Calculated properties

| Crystal | Symmetry | measured | Theory | Result |
|---|---|---|---|---|
| Cs2AgGeBr2Cl4 | I4/mmm | - | r2SCAN+rVV10 | total magnetic moment per atom 0.0 μB/atom |
| Ba2Rh3Pd | R-3m | - | PBEsol | ΔEf -0.2 eV/atom |
| Cu2ZrGa | Fm-3m | - | PBE | atomic volume 15 Å3/atom |
| CrTeCl | I4_1md | - | r2SCAN+rVV10 | ΔEf -0.9 eV/atom |
| LiZn2InO4 | Pc | - | r2SCAN | total magnetic moment per atom 0.0 μB/atom |
| SrZn3Te4 | I-42m | - | HSE06 | calculated smallest direct band-gap energy Eg,dir 1.83 eV; density ρ 4.86 g/cm^3; energy above the lowest-energy combination of other phases 155 meV per atom |
| HfTaTc | Cmcm | - | PBEsol | density ρ 14.74 g/cm^3; Fermi-level density of states 0.80 per eV per atom |
| LiLaTi2O6 | R3 | - | PBEsol | ΔEf -3.1 eV/atom |
| Cs2AgGeCl5 | Ima2 | - | r2SCAN | r2SCAN electronic dielectric constant 3.07 |
| ScAlCO | P-3m1 | ScAlCO (R-3m): volume 11.55 Å³/atom (293 K, diffraction) | r2SCAN | atomic volume 12 Å3/atom |
| SnCl3 | P312 | - | r2SCAN+rVV10 | ΔEf -1.2 eV/atom |
| K3Au3Sb2 | R-3m | volume 29.83 Å³/atom (diffraction) | r2SCAN | atomic volume 31 Å3/atom |